1. Cr2FeGaN (P4/mmm): MACE-MPA-0 (machine-learned potential) volume 11.0 Å3/atom
2. MoCr3B4 (Pm): PET-OMat-S (machine-learned potential) bulk modulus B 278 GPa
3. Pt2Co2GeSi3 (Pm): PBEsol density of states N(E) averaged over approximately EF ± 0.2 eV 0.232 states/eV per atom
4. Li8Ag (I4/mmm): SCAN density of states N(E) averaged over approximately EF ± 0.2 eV 0.431 states/eV per atom
5. Al4PAsSb2 (Cm), -3% uniaxial strain along [001]: GW (G₀W₀@r2SCAN) calculated Eg (direct) 1.826 eV
6. MgBr2 (I-42d): GW (G₀W₀@r2SCAN) calculated bandgap energy 7.15 eV [expt.: MgBr2 (P-3m1): band gap 8.2 eV]
7. C22H12N2O2S (P-1), at 2 GPa: DSH calculated Eg (direct) 2.130 eV
8. GaVO4 (P2/c): PET-OMAD-S (machine-learned potential) lowest Γ-point phonon frequency excluding acoustic modes (imaginary reported as negative) 112.9 1/cm
9. Ga8N4P2SbAs (Cm): vdW-DF-cx density of states N(E) averaged over approximately EF ± 0.4 eV 0.114 states/eV per atom
10. Cd2Al (Immm): HSE06 calculated bandgap energy 0.00 eV
11. Sc3AsSeS (Imm2), biaxial ε∥ = -0.5%, (001) plane: r2SCAN volume 19.4 Å3/atom
12. Li2YScTe4 (Imma): PBEsol energy relative to the P2/m ordering -0.375 meV atom⁻¹
13. PtAl3 (P63/mmc): LDA (remark: doubtful: it includes the strain energy of another functional's geometry) heat of formation -0.49 eV atom⁻¹
14. CsY2Br7 (Cmmm): SevenNet-l3i5 (machine-learned potential) lowest Γ-point phonon frequency excluding acoustic modes (imaginary reported as negative) 24.57 1/cm
15. Cu2ZnZrSe4 (Aem2): PET-OMat-S (machine-learned potential) heat of formation -0.58 eV atom⁻¹
16. LaAuS2 (Pnnm): HSE06 calculated Eg (direct) 2.480 eV
17. CoNb6 (I4/mmm), uniaxial strain ε = -0.75% along [001]: WC density of states N(E) averaged over approximately EF ± 0.2 eV 1.048 states/eV per atom
18. C6H2B2Cl2O4 (P-1), at 6 GPa: LDA volume 9.7 Å3/atom [expt.: C6H2B2Cl2O4 (P-1) at ambient pressure: volume 13.04 Å³/atom (100 K, diffraction)]
19. W2V2STe7 (P3m1), biaxial ε∥ = -2%, (0001) plane: r2SCAN+rVV10 density of states N(E) averaged over approximately EF ± 0.4 eV 0.221 states/eV per atom, spin polarization near the Fermi level -18.92 %, largest local spin magnetic moment μ_spin 1.143 Bohr magnetons, strain energy per atom 10.41 meV atom⁻¹, half-trace of the in-plane stress tensor (compression negative) -3.382 GPa
20. C5H4N2O3S2 (P-1), at 1 GPa: r2SCAN+D3(BJ) maximum distance from S to its first-shell neighbors 1.755 angstrom, volume change -4.724 %
21. MgNiN (P4/mmm): PBEsol (remark: without LO-TO splitting) top zone-centre optical mode 879 1/cm
22. TaAs (I41md), uniaxial strain ε = -2% along [100]: r2SCAN+D3(BJ)-ATM volume 17.1 Å3/atom
23. C16H6Cl2N4 (P21/c), at 2 GPa: rVV10 conduction-band effective mass 1.83 m_0
24. Mg4IrPtAl2 (P-6m2), ε_biax = +2% in the (0001) plane, all other strains zero: r2SCAN+rVV10 density of states N(E) averaged over approximately EF ± 0.2 eV 0.474 states/eV per atom